[r2SCAN+rVV10] Cs4CrAgAs3 (Pm): V/N = 36.0 Å3/atom
[r2SCANh] BPS₄ (boron thiophosphate) (P-43n, #218): calculated electronic band gap = 3.93 eV [measured: BPS4 (alloy, Ibam): band gap 3.3 eV (UV-vis-NIR spectroscopy)]
[DFT-r2SCAN] K₅Mo₄Re₇O₃₁ (Amm2, #38): ρ_calc = 6.82 g/cm3, energy above the convex hull of competing phases = 45 meV atom⁻¹, cohesion energy = 5.53 eV per atom, D(E_F) = 0.26 per eV per atom
[DFT-r2SCAN] Mn₃Ni₂PdAs₃ (I-4m2, #119): maximum local moment m_max = 3.89 Bohr magnetons, volume magnetization μ_0M = 1.01 T, modulus of the electron spin polarization P(E_F) = 60 %, min(E_non-FM) − E_FM = 49 meV per magnetic atom
[r2SCAN+U] Mn₂O(AsO₄) (C2/c, #15): V/N = 12.4 Å3/atom
[DFT-r2SCAN] KCrTe₂ (P-3m1, #164): calculated direct band gap = 1.23 eV
[a test of r2SCAN+U+rVV10's magnetic order (no splitting calculated)] VOBr₂ (vanadyl dibromide) (Ama2, #40): average altermagnetic spin splitting (HSE06) = 0.000 eV
[r2SCAN+rVV10] Sr2SnI6 (P-3m1): V/N = 43.6 Å3/atom
[DFT-r2SCAN] millerite (NiS) (R3m): V/N = 13.9 Å3/atom [measured: volume 14.02 Å³/atom (diffraction)]
[DFT-r2SCAN] BaIr₂Se₄ (P2₁/m, #11): V/N = 25.6 Å3/atom
[DFT-r2SCAN] GdPt₂Au₂ (Cmmm, #65): magnetic moment = 0.00 μB/atom
[r2SCAN+U] Tl2CuNiCl6 (I4/m): ρ_calc = 5.26 g/cm3, energy above the convex hull of competing phases = 33 meV atom⁻¹